Si11C3 (space group Cm), neutral H interstitial, 42-atom cell, C-rich by hybrid DFT (HSE06) (remark: doubtful: it includes the strain energy of another functional's geometry) → defect formation energy 0.27 eV
Ti2ZnSn (space group I4/mmm), (100) surface, 8.0 Å film by DFT (PBEsol) → surface formation energy 1.57 J/m²
trigonal SrCd2As2 (space group P-3m1) by TASK → calculated Eg 1.25 eV
monoclinic VSnPtS6 (space group Cm), neutral point defect Vac_S (next to 2 Sn and 1 V), 27 atoms per supercell by r2SCAN+D3(BJ) → electronic density of states near the Fermi level (within about 0.4 eV) 0.207 states/eV per atom, spin polarisation in the vicinity of the Fermi level 78.32 %, total spin moment ms of the cell 5 μB, largest atomic spin magnetic moment 1.776 μB
monoclinic ordered Zr0.5Ti0.5Te2 (space group P2/m), neutral point defect V_Te (next to 2 Ti and 1 Zr), 24 atoms per supercell by TM → electronic density of states near the Fermi level (within about 0.4 eV) 0.489 states/eV per atom
ThOsSi3 (space group I4mm) by hybrid DFT (HSE06) (remark: doubtful: it includes the strain energy of another functional's geometry) → E_f -0.76 eV/atom
rhombohedral MgNiO3(0001) slab (space group R-3), 18.0 Å thick film by DFT (r2SCAN) → EA 6.54 eV
monoclinic Ti9Ge2Te16 (space group Cm), small pair separation by hybrid DFT (HSE06) (remark: doubtful: it includes the strain energy of another functional's geometry) → E_int of the pair (< 0 for attraction) 0.007 eV
In2S3 (space group R-3c), Na substituting for In, 1 in 12 by hybrid DFT (HSE06) → calculated maximum gap around the Fermi energy 0.678 eV, calculated highest occupied to lowest unoccupied eigenvalue gap 0.065 eV, total spin moment ms of the cell 2 μB, largest atomic spin magnetic moment 0.384 μB; vs measured: undoped In2S3 (I41/amd): band gap 2.1 eV
Tl2MnBr6 (space group Fm-3m) by DFT (PBEsol) → V/N 28.0 Å3/atom
monoclinic YIn2SnSe4 (space group P2/m), neutral point defect Sn_In (site 1 of 2), 32-atom supercell, elemental reference states by hybrid DFT (HSE06) (remark: doubtful: it includes the strain energy of another functional's geometry) → defect formation energy -0.09 eV
tetragonal TaPt9Cu2 (space group P4/mmm), point defect Nb_Ta, 1-in-4 replacement by HSE12 → electronic density of states near the Fermi level (within about 0.4 eV) 0.579 states/eV per atom
Ni3B (space group Cmcm), (100) surface, 5.4 Å film by DFT (r2SCAN) → vacuum work function 4.88 eV
tetragonal RhCu (space group P4/nmm) by rev-vdW-DF2 → electronic density of states near the Fermi level (within about 0.4 eV) 0.985 states/eV per atom
trigonal Mg6PtAg2(10-10) slab (space group P-3m1), 12.2 Å thick film by DFT (PBEsol) → vacuum work function 3.77 eV
tetragonal LaRhGeO(100) slab (space group P4/nmm), 6.2 Å thick film by WC (remark: doubtful: it includes the strain energy of another functional's geometry) → surface formation energy 1.48 J/m²
ReOF2, Mn substituting for Re in a sheet, 1 in 8 by r2SCAN+rVV10 (remark: doubtful) → ionization energy 7.19 eV
hexagonal RuB(10-10) slab (space group P63/mmc), 9.8 Å thick film by SG4 (remark: doubtful: it includes the strain energy of another functional's geometry) → surface formation energy 2.50 J/m²
alpha2-Ti3Al, point defect Re_Al, 1-in-6 replacement by DFT (r2SCAN) → a 5.739 angstrom, unit-cell edge length c 4.634 angstrom, mean distance between the dopant and its 12 nearest neighbours 2.824 angstrom, relative change in volume per atom -0.242 %
monoclinic ordered NbAs0.25P0.75 (space group Cm) by DFT (PBEsol) (remark: doubtful: the average over energy may be far from the value at the Fermi level itself, and can even change the other way) → electronic density of states near the Fermi level (within about 0.4 eV) 0.271 states/eV per atom
TiCoSi (space group P-62m), Ag substituting for Co, 1 in 9 by hybrid DFT (HSE06) → electronic density of states near the Fermi level (within about 0.4 eV) 0.335 states/eV per atom
trigonal LaAuZnAs2(11-20) slab (space group P3m1), 4.3 Å thick film by MACE-MPA-0 (machine-learned potential) → surface formation energy 0.61 J/m²
trigonal HfZr4TiN6 (space group P3m1) by MS0 → electronic density of states near the Fermi level (within about 0.4 eV) 0.331 states/eV per atom
monoclinic ordered Cd0.75Zn0.25S0.25Te0.5Se0.25 (space group Pm) by Stillinger-Weber (force field) → isotropic aggregate VS 2.080 km s⁻¹, θD from elastic constants 226.7 K
TiCoSi4 (space group R-3m), Ni substituting for Si (6-fold site), 1 in 16 by DFT (r2SCAN) → electronic density of states near the Fermi level (within about 0.4 eV) 0.423 states/eV per atom
Sn3ZnO4 (space group Amm2), sheet, 3 layers by HSE06+D3 → mean nearest-neighbour (NN) spacing 2.092 angstrom, thickness t measured between outermost atomic centres 12.12 angstrom, average interlayer distance d 4.907 angstrom
GaAl4P2Sb2As (space group C2) by DFT (PBEsol) → V/N 24.1 Å3/atom
trigonal HfTa3C2As2(11-20) slab (space group P3m1), 5.0 Å thick film by rev-vdW-DF2 (remark: doubtful: it includes the strain energy of another functional's geometry) → surface formation energy 2.55 J/m²
tetragonal CaY2In9 (space group P4/mmm) by DFT (r2SCAN) → a 4.636 angstrom, unit-cell edge length c 13.92 angstrom
tetragonal Mg5AgIn4 (space group P4/mmm) by HSEsol → electronic density of states near the Fermi level (within about 0.2 eV) 0.321 states/eV per atom
cubic YbB12 (space group Fm-3m) by DFT (r2SCAN) → V/N 8.0 Å3/atom; vs measured: volume 7.98 Å³/atom (160 K, diffraction)
trigonal Ti3Ta4NbC4 (space group P3m1) by rev-vdW-DF2 → electronic density of states near the Fermi level (within about 0.4 eV) 0.670 states/eV per atom